hafnium nickel silicide HfNiSi2 (No. 31), (1 0 0) facet, 3.9 Å film by DFT-PBEsol (remark: doubtful: it includes the strain energy of another functional's geometry) -> surface energy 1.84 J/m²
pyrite-type SiP2, neutral phosphorus vacancy, 24-atom cell, P-rich by DFT-r2SCAN (remark: doubtful: it includes the strain energy of another functional's geometry) -> defect formation energy 2.03 eV
diamond cubic Si (No. 227), (1 1 0) facet, 3.8 Å film, hydrogen-capped by revTPSS -> theoretical band gap 2.21 eV [experiment: bulk Si (diamond cubic, Fd-3m): band gap 1.12 eV (300 K, absorptance spectroscopy with Tauc analysis)]
magnesium cadmium zinc oxide MgCdZnO3 (No. 156), oxygen-site phosphorus (next to 3 Cd and 1 Mg), 1 in 18 by AM05 -> net spin moment of the cell 1.076 μB, largest spin moment on one atom 0.290 μB